Calculated properties

Task: estimate the r2SCAN+rVV10 result for BaPbTe2(10-11) surface (R-3m).
Answer: surface formation energy 0.46 J/m2

Q: What does r2SCAN meta-GGA give for BaPtAl (P213)?
A: The formation energy is -0.92 eV per atom.

Q: What does VASP (LDA) give for 30 nm P-doped Si layer (1×10²¹ cm⁻³) on a substrate doped with B (1×10¹⁸ cm⁻³) after annealing at 1250 °C for 0.0086 s with the interstitial concentration scaled by a factor of 0.48?
A: The junction shift due to drive-in is 11.3 nm, the sheet resistivity is 139 Ω/sq, the profile abruptness at Xj is 1.20 nm/decade and the active dopant concentration at the surface is 41.8 10¹⁹ cm⁻³.

Q: What does HSE06, with the vacuum from r2SCAN+rVV10 give for CdAlI4(001) surface (P-1)?
A: The HSE06-calculated ionization energy (IE) is 6.30 eV and the electron affinity χ of the lowest-energy surface calculated with HSE06 is 3.06 eV.

Q: What does HSE06+D3 give for CdAl2PoTe3 (Cm)?
A: The magnetization M is 0.00 μB per atom.

Task: estimate the r2SCAN meta-GGA result for CdThF6 (P-6m2).
Answer: formation energy -3.61 eV per atom

Q: What does r2SCAN meta-GGA give for a neutral O vacancy in Si5O(AsO4)6 (R-3) (O-rich)?
A: The E_f is 2.27 eV.

Task: estimate the HSE06 hybrid DFT result for LiCu4Cl5 (I-4).
Answer: computed band gap 2.96 eV

Q: What does HSE06+D3 give for ZrClF (R-3m)?
A: The magnetization M is 0.00 μB per atom.

Q: What does r2SCAN meta-GGA give for the H_{i} defect in SrMg2 Laves phase?
A: The H binding energy (one added atom) is 0.31 eV, the lattice volume expansion due to a single hydrogen interstitial is 0.6 Å³ and the change in total magnetic moment of the cell on adding one H atom is 0.00 μB.

Task: estimate the DFT (PBE) result for CsCl-type ScPt.
Answer: magnetization M 0.00 μB per atom

Q: What does r2SCAN meta-GGA give for ThRu3B2 (P6/mmm)?
A: The theoretical density is 11.41 g/cm^3, the signed distance to the hull of all other phases (positive above) is 19 meV/atom, the cohesive energy is 6.73 eV per atom and the total density of states (TDOS) at EF is 0.65 per eV per atom.

Task: estimate the the Bethe-Salpeter equation (on r2SCAN's bands) result for Ba2Ca(O2)3 (C2/c) (gap: HSE06).
Answer: Bethe-Salpeter binding energy Eb of the first singlet exciton 0.864 eV and exciton singlet–triplet splitting 956.5 meV

Task: estimate the RPBE against the same structure result for Te2I (P4/nmm) (compare: structure).
Answer: RPBE energy relative to the lower-energy structure reported for its trial 90 meV/atom

Task: estimate the r2SCAN+U, scaled to measurement result for Mg2ZnCl6 (I-42d).
Answer: photoluminescence (PL) emission energy of divalent manganese from r2SCAN with a Hubbard U correction 2.35 eV

Q: What does r2SCAN meta-GGA give for Ca4Co2Al4Si9(01-11) surface (P-3m1) (no spin)?
A: The surface formation energy is 1.24 J/m2.

Task: estimate the an optimally tuned hybrid with spin-orbit coupling result for Ca(OH)I (Pnma).
Answer: computed band gap 6.01 eV

Task: estimate the HSE06 hybrid DFT result for LuBiO2Cl2 (P4mm).
Answer: computed band gap 3.96 eV

Task: estimate the HSE06 hybrid DFT result for Rb2ScInO4 (P-3m1).
Answer: computed smallest valence-to-conduction band separation at the same k-point 4.21 eV

Task: estimate the HSE06 hybrid DFT result for HfZrTe2O8 (P21).
Answer: computed band gap 4.76 eV

Task: estimate the Quantum ESPRESSO (PBE, equivalent core) result for F–Si–CH2–Si(O)(O)–CN dimers at +1% strain.
Answer: shift of the oxygen 1s core level -0.37 eV and Si 2p CLS (right atom) 3.29 eV

Task: estimate the r2SCAN+rVV10 result for Ag3TaS4 (P-43m).
Answer: theoretical density 4.83 g/cm^3, signed distance to the hull of all other phases (positive above) 34 meV/atom and cohesive energy 4.28 eV per atom

Q: What does r2SCAN meta-GGA give for ScNi (Pnma) (no spin)?
A: The mean atomic volume is 16.3 Å³/atom.
In experiments on ScNi (Pm-3m), the volume is 15.94 Å³/atom (diffraction).

Q: What does HSE06 hybrid DFT give for AgRhO2 (P63/mmc)?
A: The computed band gap is 2.15 eV.
Measurements on AgRhO2 (R-3m) find an optical gap of 1.7 eV (the onset of absorption, at an unstated temperature, by diffuse reflectance, on a powder in KBr).

Task: estimate the r2SCAN meta-GGA result for BiIrWO6 (Pna21).
Answer: computed band gap 1.37 eV

Q: What does GW (G0W0 from r2SCAN) give for Sc2(HPO3)3 (P63/m)?
A: The computed band gap is 8.66 eV.

Task: estimate the r2SCAN meta-GGA result for K2Na8O5 (I4/m).
Answer: computed smallest valence-to-conduction band separation at the same k-point 2.53 eV

Q: What does VASP (PBEsol with hybrid band edges) give for GaSe (Cd doping 10^16.6/cm³, O doping 10^16/cm³, growth temp. 750°C, anion share 1)?
A: The log₁₀(p/cm⁻³) is 15.99, the log10 of the compensating charge density in cm⁻³ is 15.93, the log10 concentration at the solubility limit (at./cm³) is 17.33 and the chemical potential excess over saturation is -0.281 eV.

Task: estimate the VASP (PBEsol, Makov-Payne) result for threefold vacancy beside Nb and Mg in HfO2 at Δμ(O) = −1 eV.
Answer: trap depth of the first electron 1.43 eV, optical depth of the first trapped electron 2.30 eV, effective correlation energy U 0.453 eV and binding energy E_bind 1.64 eV

Q: What does r2SCAN meta-GGA give for LiSr3SbO6 (R-3c)?
A: The theoretical density is 5.23 g/cm^3, the signed distance to the hull of all other phases (positive above) is -52 meV/atom and the cohesive energy is 5.03 eV per atom.

Task: estimate the VASP (PBE, one k-point) result for Te–Ga in 7 µm of silicon, doped to 3e15 cm⁻³.
Answer: first trap level above Ev 0.836 eV, position of the last level below the conduction band minimum (CBM) 0.318 eV and log10 of the dark current per unit area -19.8 A/cm²

Q: What does r2SCAN+rVV10 give for NaGaCl2 (Cmcm)?
A: The magnetization M is 0.00 μB per atom.